First-principles data

According to GW (G0W0 from PBEsol), PbGeO<sub>2</sub> in P4mm has a calculated smallest direct gap of 2.210 eV.
According to DFT (r2SCAN), La2YScO6 in P3m1 has a calculated smallest direct gap of 3.778 eV.
According to hybrid DFT (HSE06), Mg<sub>4</sub>HfTiSe<sub>8</sub> in P222<sub>1</sub> has a calculated smallest direct gap of 1.566 eV.
According to HSE06@PBE, a two-dimensional structure of GeSb<sub>2</sub>Te<sub>4</sub> has a calculated smallest direct gap of 0.895 eV.
At the GLLB-SC level, Pb<sub>3</sub>TiF<sub>10</sub> in Pmmm shows a calculated smallest direct gap of 3.325 eV.
According to DFT (LDA), w-BN in P63mc has a calculated smallest direct gap of 8.267 eV. Measurements on BN (hexagonal (layered), P63/mmc) find a smallest direct gap of 6.42 eV (film, 300 K, photocurrent excitation spectroscopy).
According to DFT-PBE, cubic perovskite AgMgF<sub>3</sub> has a calculated smallest direct gap of 2.727 eV.
At the HSE06@PBE level, coesite (SiO<sub>2</sub>) (under biaxial strain of -4.5% in the (001) plane, other dimensions fixed) shows a calculated smallest direct gap of 8.383 eV. Experiment gives unstrained SiO2 (P42/mnm) an optical gap of 8.75 eV (single crystal, 290 K, optical absorption threshold).
According to DFT-PBEsol, SnSi<sub>2</sub> in I-4m2 has a calculated smallest direct gap of 0.246 eV.
At the DFT (LDA) level, LaYNb<sub>2</sub>O<sub>8</sub> in C2 (shear strain of +3.38% between the [001] and [010] directions) shows a calculated smallest direct gap of 3.756 eV.
At the GW (G0W0 from PBE) level, cubic CaZrO<sub>3</sub> in Pm-3m (pressurized to 1.5 GPa) shows a calculated smallest direct gap of 5.374 eV.
According to mBJ, Pb<sub>4</sub>Sn<sub>2</sub>Ta<sub>2</sub>O<sub>13</sub> in Imm2 has a calculated smallest direct gap of 2.880 eV.
According to DFT-PBEsol, Zr2TiSiO8 in I-4m2 (-2% biaxial strain in the (001) plane) has a calculated smallest direct gap of 3.483 eV.
According to DFT-PBEsol, zinc-blende SiGe in F-43m has a calculated smallest direct gap of 1.622 eV.
According to HSE06@PBE, vacancy-ordered double perovskite Cs<sub>2</sub>TeCl<sub>6</sub> (under biaxial strain of +2% in the (001) plane, other dimensions fixed) has a calculated smallest direct gap of 3.698 eV.
According to BLYP, Pd<sub>3</sub>Nb<sub>2</sub>Te<sub>8</sub> in Pbam has a calculated smallest direct gap of 0.302 eV.